First-principles data

AlLiO<sub>2</sub> [P4/nmm] was studied in r2SCAN+rVV10, where its ΔE<sub>f</sub> equals -2.86 eV atom⁻¹. Measurements on AlLiO2 (P41212) find a formation enthalpy of -1190 kJ/mol (298 K, Kubaschewski's thermochemical tables).